Computed values

## CuCd2AlS4 (space group Cm)
DFT-HSE06 results
ΔH_f: -0.81 eV per atom

## Ra5Nb4O15 (space group P-3m1)
DFT-r2SCAN results
lattice thermal conductivity along the most conductive direction at room temperature (BTE, r2SCAN): 1.64 W m⁻¹ K⁻¹

## Hf6C (space group P-3m1), spin-orbit: if heavy
Ziman's formula (on r2SCAN's electron-phonon coupling, with PBEsol's spin-orbit correction) results
(1/ρ)(dρ/dT) of the phonon-limited resistivity at room temperature in r2SCAN with any SOC correction: 0.356 % per K

## In3GaTe4 (space group I-42m)
r2SCAN+rVV10 results
net magnetization: 0.00 Bohr magnetons per atom

## Li3AsO4 (space group Pmn21), (120) surface
DFT-r2SCAN results
γ_surf: 0.57 J/m^2

## NbMo5 (space group Cmmm)
r2SCAN+rVV10 results
E_p,mid/E_p,max of the three principal plasma energies: 0.97
solar absorptance of a flat surface: 33 %
luminous transmittance in daylight (10 nm film): 14 %
localized surface plasmon resonance quality factor −ε_1/ε_2 at 1064 nm: 0.46
optical reflectance for 1064 nm light: 70 %
absolute reflectance anisotropy between polarizations at 1064 nm: 1 points

## SrMnSbF (space group P4/nmm)
DFT-r2SCAN results
ΔH_f: -2.06 eV per atom

## AgGaTeS (space group Cc)
DFT-HSE06 results
theoretical E_gap: 1.58 eV

## Ca5V3O13 (space group P6_3/m)
HSE06, on the structure from r2SCAN, of the electrons alone, at long wavelengths results
birefringence: 0.027
n: 1.798

## RbCO2N4 (space group P-1)
DFT-HSE06 results
theoretical direct band gap: 2.95 eV
calculated density: 2.21 g/cm^3
energy relative to the most stable decomposition products: 710 meV/atom

## MgFeCrO4 (space group P4_122), temperature: 300
Boltzmann equation in the hybrid HSE06 results
remark: without scattering by spins
HSE06-BTE ⟨κ_l⟩ at room temperature: 33.90 W m⁻¹ K⁻¹
κ_L along the lowest-κ_L direction (HSE06, 300 K): 33.12 W m⁻¹ K⁻¹
lattice thermal conductivity anisotropy ratio κ_max/κ_min at room temperature (BTE, HSE06): 1.07

## MnPt (space group P4/mmm)
r2SCAN, for the best-conducting or the mean polarisation results
remark: above a zero of ε1 at 0.41 eV that is too damped to count
lowest plasmon excitation energy (polarization-averaged or polarized along the best-conducting direction): 21.71 eV

## ZnGa2SnP4 (space group I-42m)
HSE06 with spin-orbit coupling where it matters, at 300 K results
electron density-of-states effective mass (HSE06): 0.99 m_0

## Bi12HfO20 (space group I23)
r2SCANh results
clamped-ion dielectric permittivity ε(∞): 5.37
frequency of the lowest Γ-point optical mode: 40 cm-1
maximum zone-center phonon frequency with LO-TO splitting: 705 cm-1

## Mg3Nb2O8 (space group C2/c)
r2SCAN+U results
BTE-calculated LTC along the a axis at room temperature using r2SCAN+U: 4.71 W m⁻¹ K⁻¹
b-axis κ_L at room temperature from the phonon BTE with r2SCAN+U: 5.31 W m⁻¹ K⁻¹
r²SCAN+U Boltzmann transport lattice thermal conductivity κ_lat along [001] at room temperature: 6.76 W m⁻¹ K⁻¹
maximum directional κ_L at room temperature from the r2SCAN+U phonon Boltzmann transport equation: 6.85 W m⁻¹ K⁻¹
phonon mean free path at 50% cumulative lattice thermal conductivity at room temperature (BTE, r2SCAN+U): 33.3 nm
directionally averaged isotopically pure lattice thermal conductivity κ_lat at room temperature from the Boltzmann transport equation with r²SCAN+U: 5.62 W m⁻¹ K⁻¹

## Nb3TeI7 (space group R3m)
r2SCAN+rVV10 results
ΔH_f: -0.67 eV per atom

## NaGaSi2O6 clinopyroxene
a photodiode's simulation (drift-diffusion, with HSE06's gap and AMSET on r2SCAN's bands) results
remark: for evenly absorbed light, since the calculation absorbs none
photodiode f_3dB: 0.52 GHz
saturation current density J_sat: 118.6 A/cm²

## VPd (space group P4/mmm)
G0W0 from r2SCAN results
G0W0 electron lifetime at 2 eV: 3.0 fs
electron λ_inel (2 eV, G₀W₀): 0.7 nm
electron λ_inel (5 eV, G₀W₀): 0.6 nm
inelastic lifetime τ of 2 eV holes in the G0W0 approximation: 4.2 fs
hole λ_inel (2 eV, G₀W₀): 1.8 nm

## zinc-blende InAs (space group F-43m)
HSE06 with spin-orbit coupling where it matters, over all directions results
CBM effective mass: 0.03 m_0
expt.: electron mass 0.026 m_e

## barium indium niobate (space group Fm-3m)
DFT-HSE06 results
theoretical direct band gap: 5.25 eV
calculated density: 6.76 g/cm^3
energy relative to the most stable decomposition products: -55 meV/atom

## Y3SiN2 (space group P6_3/mmc)
DFT-r2SCAN results
ΔH_f: -1.45 eV per atom

## Hf4SiN2 (space group Cmcm)
DFT-r2SCAN results
r.m.s. velocity on the Fermi surface: 3.46 10⁵ m/s
Drude plasma frequency for E ∥ a: 3.57 eV
intraband plasma frequency for b-axis polarisation: 2.06 eV
ω_p (E ∥ c): 2.73 eV

## Be2GeSiN4 (space group I-4)
DFT-r2SCAN results
ion-clamped dielectric constant (r²SCAN): 4.59

## CuZn2AlS4 (space group I-4)
DFT-HSE06 results
theoretical E_gap: 2.98 eV

## Nb6GaC4 (space group Cmcm)
DFT-r2SCAN results
ΔH_f: -0.64 eV per atom

## GaSiO3 (space group P2_1)
DFT-HSE06 results
theoretical direct band gap: 1.37 eV
theoretical electronic band gap E_g with SOC included: 1.37 eV

## Li2TiTeO6 (space group Pnn2), start: r²SCAN
GW (G0W0 from r2SCAN) results
theoretical E_gap: 4.99 eV
expt.: band gap 3.67 eV

## BaTiSi3O9 (space group P-6c2)
r2SCAN, Reuss's bound at 300 K results
r2SCAN-calculated K_Reuss at room temperature: 116.3 GPa
expt.: bulk modulus 117.9 GPa (benitoite, low-pressure hexagonal, single crystal, single-crystal X-ray diffraction compression)

## Mg5VO6 (space group C2/m)
r2SCAN+U results
remark: without LO-TO splitting
ω_max(Γ): 586 cm-1

## enargite Cu3AsS4
DFT-HSE06 results
theoretical E_gap: 0.96 eV
expt.: band gap 1.28 eV (enargite)

## vanadium dioxide(B), (60-1) facet
DFT-r2SCAN results
work function φ: 4.99 eV
expt.: VO2 (P21/c): work function 4.81 eV

## SrNb6O16 (space group Cm)
r2SCANh results
net magnetization: 0.00 Bohr magnetons per atom